First-principles data

Crystal	Symmetry	Case	Theory	Remark	Result	experiment
InGaAl4P2As4	Pmm2	1 + 1 superlattice	PBE+D3	-	hole effective mass (harmonic mean over directions) 0.217 mₑ	-
ordered In₀.₂₅Ga₀.₂₅Al₀.₅As₀.₇₅Sb₀.₂₅	P1	1 + 1 superlattice	PBEsol	-	crystallographic density Dx 4.758 g/cm^3; average nearest-neighbor distance ⟨dNN⟩ 2.503 Å; unit-cell parameter a 5.891 Å; b-axis length 5.891 Å; c-axis length 7.189 Å; avg. distance from Ga to its 4 NNs 2.518 Å	-
WS₂	-	2D form, two layers, turned 180°, S over S	PBE+D3(BJ)	-	interlayer binding energy Eb of the two sheets 0.367 J/m2	-
alpha-Mg₃Sb₂	-	-	PET-MAD-S 1.6 (machine-learned potential)	-	mean atomic volume 26 Å³/atom	volume 26.18 Å³/atom (diffraction)
ordered AlSb₀.₅As₀.₅	P4̄m2	1 + 1 superlattice	PET-MAD-S 1.6 (machine-learned potential)	-	Debye temperature derived from elastic moduli 322.6 K	-
gamma′-GaNi₃	-	-	LDA	-	magnetic moment 0.2 μB per atom	GaNi3 (Pm-3m): saturation moment per atom 0.029 μB (doped with 0.1 at.% Fe; printed per Fe atom, magnetization)
MoWTe2Se2	P3m1	2 + 2 superlattice	LDA	-	ΔHf -0.4 eV/atom	-
SiSe₂	Ibam	-	HSE06@PBE	-	computed VBM–CBM gap 2.4 eV	SiSe2 (phase not stated): band gap 2.4 eV
Hf2CN	C2/m	-	r²SCAN	-	ΔHf -1.6 eV/atom	-
HfGeZr₂O₈	P1	2 + 2 superlattice	HSE06	-	computed VBM–CBM gap 5.2 eV	-
Ni₃Co₃MoW	P6̄m2	1 + 1 superlattice	RPBE	-	DOS within ~0.4 eV of EF 0.991 states/eV per atom	-
CeLaCl₆	P6̄	-	MACE-MPA-0 (machine-learned potential)	-	second-order elastic constant C44 25.63 GPa	-
Sb2Te3	-	sheet, two layers, turned 180°, Te over Te	PBE+D3(BJ)	-	electron affinity χ 4.2 eV	-
SnS₂	-	2D form, two layers, turned 180°, S over S	LDA	-	computed Eg (direct) 1.705 eV	-
Al₂InN₂Sb	Imm2	-	PBEsol	-	ΔHf -0.6 eV/atom	-
SnTiSr₂O₆	P4/mmm	-	PBEsol	-	mean atomic volume 13 Å³/atom	-
CoMnFe₂B₄	Pm	1 + 1 superlattice	PBE	-	crystallographic density Dx 6.963 g/cm^3; average nearest-neighbor distance ⟨dNN⟩ 1.966 Å; unit-cell parameter a 4.000 Å; b-axis length 2.975 Å; c-axis length 5.387 Å; lattice angle β of the conventional cell 90.65 °	-
In2TeSe	-	sheet, two layers, parallel, Se over a hollow	PBE+D3(BJ)	doubtful	E_vac − E_VBM 5.1 eV	-
BiSbSeTe₂	-	2D form, two layers, turned 180°, Te over Se	r²SCAN+D3(BJ)	doubtful	electron affinity χ 4.3 eV	-
PtRuNi2Si2Ge2	P1	2 + 2 superlattice	PET-OMat-S (machine-learned potential)	-	Hill-averaged shear modulus GH 61.20 GPa; Hill-averaged Young's modulus 162.5 GPa; νH 0.328; longitudinal wave speed cL in a polycrystal 5.148 km s⁻¹; polycrystalline shear wave velocity 2.606 km s⁻¹; Debye temperature derived from elastic moduli 359.5 K	-
HgPbTe₂	-	2D form, two layers, parallel, Te over Hg	r²SCAN+rVV10	doubtful	electron affinity χ 4.8 eV	-
CsCl-type CsBr	Pm-3m	-	PBEsol	-	mean atomic volume 38 Å³/atom	-
ordered PdGe₀.₅Si₀.₅	Pmn2₁	-	WC	doubtful: it includes the strain energy of another functional's geometry	ΔHf -0.5 eV/atom	-
Li2NaSi	I4/mmm	-	PET-MAD-S 1.6 (machine-learned potential)	-	mean atomic volume 17 Å³/atom	-